{"formula": "ordered In0.875Ga0.125P0.5As0.5", "sg": "Pmm2", "case": "S_{As} center (next to 4 In), 1 out of 8", "xc": "r2SCAN+D4", "calculated largest energy gap near the Fermi level [eV]": 0.588, "calculated energy gap between occupied and unoccupied states [eV]": 0.000}
{"formula": "Rb2TeSe2", "sg": "Cc", "case": "neutral Te vacancy, 30-atom cell", "xc": "DD-PBE0", "remark": "doubtful: a hybrid seldom loses a moment, so this one has probably kept a false state from its start", "calculated largest energy gap near the Fermi level [eV]": 0.926, "total spin magnetic moment of the cell [Bohr magnetons]": 0.000, "maximum site-projected spin moment [Bohr magnetons]": 0.206}
{"formula": "ordered Sn0.5Ge0.5O2", "sg": "I4_1md", "case": "Sb_{Ge} center, dopant: Sb, 16.7%", "xc": "DFT (PBEsol)", "calculated largest energy gap near the Fermi level [eV]": 0.576, "calculated energy gap between occupied and unoccupied states [eV]": 0.000}
{"formula": "Cl3RhTe6", "sg": "R-3c", "case": "S_{Cl} center, 1 out of 12", "xc": "HSE06+D3(BJ)", "calculated largest energy gap near the Fermi level [eV]": 1.546, "calculated energy gap between occupied and unoccupied states [eV]": 0.000}
{"formula": "ordered Cd0.5Zn0.5SnO2", "sg": "Pm", "case": "F_{O} center (next to 1 Cd and 3 Sn), 1 out of 16", "xc": "DFT (LDA)", "calculated largest energy gap near the Fermi level [eV]": 0.414, "calculated energy gap between occupied and unoccupied states [eV]": 0.000}
{"formula": "n = 2 Ruddlesden–Popper O7Sr3Ti2", "case": "P_{Ti} center, 1 out of 8", "xc": "B1WC", "calculated largest energy gap near the Fermi level [eV]": 3.106, "calculated energy gap between occupied and unoccupied states [eV]": 0.000, "observed": "undoped O7Sr3Ti2 (I4/mmm): band gap = 3.14 eV (powder, UV-visible diffuse reflectance)"}
{"formula": "As4BeMgSi2", "sg": "I-4", "case": "Sn_{Si} center (site 2 of 2), 1 out of 16", "xc": "CAM-B3LYP", "calculated largest energy gap near the Fermi level [eV]": 4.467, "calculated energy gap between occupied and unoccupied states [eV]": 4.467}
{"formula": "monoclinic AsFeO4", "case": "Ni_{Fe} center, 1 out of 8", "xc": "HSEsol", "remark": "not the ground state; doubtful", "calculated largest energy gap near the Fermi level [eV]": 1.883}